Calculations on BaHfV₂O₈ in P3̄m1 ((101̄0) biaxial strain, ε = -1%) with r2SCAN meta-GGA yield a frequency of the lowest Γ-point optical mode (negative values denote imaginary frequencies) of 26.23 cm-1, a mean electronic dielectric constant ε_∞ of 3.641 and an isotropically averaged refractive index n(λ → ∞) of 1.908.
Calculations on LaZrPO₆ in P312 with MACE-MPA-0 (machine-learned potential) yield a V/N of 13.0 Å^3/atom.
Calculations on NaCaCdInBr₆ in R3 with r2SCAN meta-GGA yield a mean electronic dielectric constant ε_∞ of 3.583 and an isotropically averaged refractive index n(λ → ∞) of 1.893.
Calculations on Mg₂ZrGeN₄ in Pmn2₁ with DFT-LDA yield an enthalpy of formation of -1.18 eV/atom.
With r2SCAN meta-GGA, we obtain for KCdYF6 in P312 an enthalpy of formation of -3.41 eV/atom.
Calculations on K2NiF4-type calcium orthosilicate (under uniaxial strain of +2.4% in the [110] direction) with DFT (PBEsol) yield a V/N of 10.7 Å^3/atom. In experiments on unstrained Ca2SiO4 (P21/c), the volume is 12.32 Å³/atom (diffraction).
With DFT (PBEsol), we obtain for Au₂CdI₄ in P4̄2m (remark: doubtful) a mean electronic dielectric constant ε_∞ of 6.837 and an isotropically averaged refractive index n(λ → ∞) of 2.615.
Calculations on VNi5 in F-43m with SevenNet-0 (machine-learned potential) yield a polycrystalline longitudinal elastic wave velocity v_l of 5.496 km/s, a transverse elastic wave velocity in the polycrystal of 2.665 km/s and a Debye temperature from elastic wave velocities of 395.5 K.